Calculated properties

Within PBE+D3, the barium mercury gallium oxide Ba2HgGa2O6 (R-3m) is found to have an average volume per atom of 17.8 Å^3/atom.

B2 RuHf (Pm-3m) (biaxial ε_∥ = -2%, (110) plane) was studied in PBEsol, where its average volume per atom equals 16.1 Å^3/atom. Experimentally, unstrained RuHf (Pm-3m) has a volume of 16.77 Å³/atom (diffraction).